Computed values

Nd12ScMg45 (R-3m) / DFT-r2SCAN / formation energy per atom -0.09 eV per atom
WIr2 (Cmcm) / DFT-r2SCAN / formation energy per atom -0.34 eV per atom
Mg2CdSe3 (P-3m1) / DFT-r2SCAN / formation energy per atom -1.18 eV per atom
Ni2Cu2Zn3Sn (P6_3/mmc) / DFT-HSE06 / formation energy per atom -0.15 eV per atom
VF4 (C2/c) / r2SCAN+U+rVV10 / formation energy per atom -2.96 eV per atom [measured: VF4 (P21/c): formation enthalpy = -1340 kJ/mol]
antiperovskite La3AlC / r2SCAN+rVV10 / formation energy per atom -0.28 eV per atom
SnTe (Cmcm) / r2SCAN+rVV10 / formation energy per atom -0.26 eV per atom [measured: SnTe (Fm-3m): formation enthalpy = -60.67 kJ/mol, or -0.3144 eV/atom (298 K, mass spectrometry of the vapour)]
RbCuSc2Zr2F16 (P-1) / DFT-HSE06 / formation energy per atom -3.66 eV per atom
LaYN2 (P4/nmm) / r2SCAN+rVV10 / formation energy per atom -1.76 eV per atom
RbTlPdI4 (P4/mmm) / vdW-DF-cx / formation energy per atom -0.67 eV per atom
AgGaO2 (silver gallate) (Pna2_1) / DFT-HSE06 / formation energy per atom -1.24 eV per atom
Sc3TaFe8 (P-4m2) / DFT-r2SCAN / formation energy per atom -0.16 eV per atom